Calculated properties

When Hf$_{5}$S$_{3}$Se$_{5}$Te$_{2}$ in P3m1, No. 156 ((0001)-plane biaxial strain: +4.5%) is calculated with HSE06+D3(BJ), the calculated electronic band gap is 0.6 eV. When Au$_{2}$HPS$_{4}$ in P1, No. 1 is calculated with r2SCAN, the calculated electronic band gap is 2.4 eV. We ran HSE06 on ScIrGa$_{2}$ in Cmcm, No. 63 (+3% [010] uniaxial strain) and found that its calculated electronic band gap is 0.0 eV. We ran OFR2 on HfTiNbN3 in I4mm (at 4.5 GPa) and found that its calculated electronic band gap is 0.0 eV. We ran optB88-vdW on Ba$_{2}$NF in R$\bar{3}$m, No. 166 ((0001)-plane biaxial strain: +2.4%) and found that its calculated electronic band gap is 0.9 eV. We ran HSE06 on InAlO2 in Cm and found that its calculated electronic band gap is 0.9 eV. We ran BLYP on Ti3WO8 in Immm and found that its calculated electronic band gap is 0.0 eV. When TiCuAl$_{2}$ in R3m, No. 160 is calculated with r2SCAN, the calculated electronic band gap is 0.0 eV. We ran mTASK on MgCdO2 in R-3m (+0.8% biaxial strain in the (0001) plane) and found that its calculated electronic band gap is 2.9 eV. When Pb$_{3}$ZnSe$_{4}$ in I$\bar{4}$2m, No. 121 is calculated with HSE06, the calculated electronic band gap is 1.2 eV. When BaSrAlNbO$_{6}$ in F$\bar{4}$3m, No. 216 is calculated with vdW-DF3-opt1, the calculated electronic band gap is 3.0 eV. We ran HISS on Mn$_{3}$Pt in R$\bar{3}$m, No. 166 and found that its calculated electronic band gap is 0.0 eV. Measurements on Mn3Pt (cubic L1_2, Pm-3m) find a band gap of 0 eV (metallic, no gap). When CdZn$_{2}$In$_{2}$O$_{6}$ in R3m, No. 160 ((11$\bar{2}$0)-plane biaxial strain: -1.5%) is calculated with HSE06, the calculated electronic band gap is 2.1 eV. When NaLi3Be2Te3S in Cm is calculated with PBEsol, the calculated electronic band gap is 2.4 eV. When Sr$_{2}$LaFeO$_{6}$ in Fm$\bar{3}$m, No. 225 is calculated with r²SCANh (remark: not the ground state), the calculated electronic band gap is 2.0 eV. When Mg3SSeTe in Cm is calculated with HSE06, the calculated electronic band gap is 2.9 eV. When GaAl$_{2}$PAs$_{2}$ in I$\bar{4}$m2, No. 119 (-2% [001] uniaxial strain) is calculated with r2SCAN, the calculated electronic band gap is 1.7 eV. We ran CAM-B3LYP on Ca$_{4}$Ga$_{6}$O$_{13}$ in I$\bar{4}$3m, No. 217 and found that its calculated electronic band gap is 7.9 eV. When ScY$_{3}$Ag$_{2}$ in P4/mmm, No. 123 (with the lattice vectors of LaY$_{3}$Ag$_{2}$) is calculated with rSCAN, the calculated electronic band gap is 0.0 eV. We ran PBE0 on LiTiPdGa in F$\bar{4}$3m, No. 216 and found that its calculated electronic band gap is 1.8 eV. When AgAl$_{2}$O$_{3}$Br in Cm, No. 8 (with the lattice vectors of AgAl$_{2}$O$_{3}$I) is calculated with HSE12, the calculated electronic band gap is 2.6 eV. When cubic diamond (C) (sheared by +1.12% between the [001] and [110] axes) is calculated with HSE06, the calculated electronic band gap is 5.3 eV. In experiments on unstrained C (diamond, Fd-3m), the band gap is 5.5 eV (bulk). We ran HSE06 on ZnSiN$_{2}$ in R3m, No. 160 (at a pressure of 3 GPa) and found that its calculated electronic band gap is 2.1 eV. We ran PBEsol on MgZnSn$_{2}$As$_{4}$ in I$\bar{4}$, No. 82 (biaxially strained by +2% in the (100) plane, cell otherwise fixed) and found that its calculated electronic band gap is 0.0 eV. We ran PBEsol on RbCrS$_{2}$ in R3m, No. 160 and found that its calculated electronic band gap is 1.0 eV. We ran rVV10 on SO$_{2}$ in P1, No. 1 (at a pressure of 2 GPa) and found that its calculated electronic band gap is 2.2 eV. We ran DD-r²SCANH on Li$_{5}$TlO$_{4}$ in P2/m, No. 10 and found that its calculated electronic band gap is 4.3 eV. We ran PBE0-1/3 on Ta$_{2}$S$_{5}$ in C2/c, No. 15 and found that its calculated electronic band gap is 2.0 eV. We ran optB88-vdW on Sr$_{2}$IrCuN$_{2}$ in Pmmm, No. 47 and found that its calculated electronic band gap is 0.0 eV. When LaYPtCu in Amm2, No. 38 (with the lattice vectors of LaYPtPd) is calculated with HSEsol, the calculated electronic band gap is 0.0 eV. We ran HSE06 on Zn$_{3}$Si in Pmm2, No. 25 and found that its calculated electronic band gap is 0.0 eV. When Cd$_{4}$HgS$_{2}$Se$_{3}$ in R3m, No. 160 is calculated with PBEsol (remark: doubtful: the gap is so narrow that the bands may be crossed or inverted), the calculated electronic band gap is 0.0 eV.